Computed values

crystal	space group	method	modulus of elasticity in shear [GPa]	modulus of elasticity [GPa]	measured
Mn2Co2GeSi	P4mm	r2SCAN	60	155	-
Ir	P63/mmc	r2SCAN	209	529	Ir (Fm-3m): shear modulus 209.9 GPa, Young's modulus 528 GPa